Calculated properties

## rutile-type IrO2, -2.4% equibiaxial strain in (001)
PBEsol results
a-axis length: 4.364 Å
cell parameter along the c axis: 3.202 Å
ρ: 12.21 g/cc
avg. NN distance rNN: 1.923 Å
shortest Ir–neighbor distance in the first coordination shell: 1.923 Å
longest Ir–neighbour distance in the first coordination sphere: 1.979 Å
measured: unstrained IrO2 (rutile, P42/mnm): a = 4.499, c = 3.153 Å (300 K, synchrotron powder XRD); unstrained IrO2 (tetragonal, P42/mnm): density 11.66 g/cm³

## Ca2N (space group R-3m, no. 166)
r2SCAN results
N(E) within ~0.2 eV of EF: 0.266 states/eV per atom
⟨vF⟩: 5.147 10⁵ m/s
isotropically averaged Drude plasma energy: 2.831 eV
basal-plane Drude plasma energy ħω_p: 3.405 eV
Drude plasma energy ħω_p along the c axis: 0.927 eV
mean ρ0 × λ over crystal directions: 31.70 10⁻¹⁶ Ω m²
measured: plasma energy 2.78 eV (Drude-Lorentz fit to reflectivity)